crystal	space group	system	lab value	method	remark	result
ScB2P3	Cmcm	-	-	rev-vdW-DF2	-	DOS within ~0.4 eV of E_F 0.267 states/eV per atom
SiCO4	P21	+0.8% biaxial strain in the (010) plane	-	r2SCAN meta-GGA	-	energy difference ΔE with respect to the unstrained lattice 0.441 meV per atom; avg. in-plane stress (+ = tension) 1.428 GPa
MgZnGa4O8	F-43m	-	-	DFT (PBEsol)	-	CBM effective mass 0.24 m_e
BiInO3	C2/m	-	-	PBE0@PBE	-	theoretical E_g 3.4 eV
tetragonal La2CoO4	I4/mmm	-	-	MACE-MPA-0 (machine-learned potential)	-	G_VRH 55.75 GPa; Young's modulus (Voigt–Reuss–Hill average) 146.7 GPa; elastic modulus C11 201.2 GPa; elastic modulus C12 68.06 GPa; elastic modulus C13 106.5 GPa; elastic modulus C33 248.2 GPa
ZnCo3C	Pm-3m	-	-	DFT (PBE)	-	density 8.113 g/cc; average nearest-neighbor distance ⟨d_NN⟩ 2.021 Å; lattice parameter along the a axis 3.733 Å; average distance from the Zn site to its 12 nearest neighbors 2.640 Å
AgCuCl2	P3m1	(0001) in-plane biaxial strain of +2.4%, no out-of-plane cell relaxation	-	GFN1-xTB (tight binding)	without LO-TO splitting	highest phonon wavenumber at q = 0 (without LO–TO splitting) 244 cm⁻¹
ZnO	F-43m	-	ZnO (P63mc): volume 11.90 Å³/atom (293 K, diffraction)	DFT-LDA	-	volume per atom 12 Å^3/atom
Cd8SSe3Te4	C2/m	-	-	DFT (PBEsol)	-	theoretical E_g 0.0 eV
orthorhombic tridymite (SiO2)	C2221	-	SiO2 (quartz, P3121): band gap 9.0 eV (approximate)	PBE0@PBE	-	theoretical E_g 8.2 eV
AlB2-type VB2	P6/mmm	-	-	DFT (PBEsol)	without LO-TO splitting	highest phonon wavenumber at q = 0 (without LO–TO splitting) 945 cm⁻¹
LaTiNO2	Pmma	-	-	rSCAN	-	theoretical E_g 1.2 eV
Cu3Au-type MnZn3	-	-	volume 14.38 Å³/atom (diffraction)	SevenNet-l3i5 (machine-learned potential)	not the ground state	volume per atom 14 Å^3/atom
MnCoPd3Ni3	P-4m2	uniaxial strain ε = +1% along [001]	-	SevenNet-l3i5 (machine-learned potential)	-	volume per atom 13 Å^3/atom
ordered Hf0.25Zr0.75O2	Cmmm	-	-	DFT (PBE)	-	ΔE vs. Immm order -0.011 meV per atom
Na2CdSi	F-43m	-	-	DFT (PBE)	-	volume per atom 21 Å^3/atom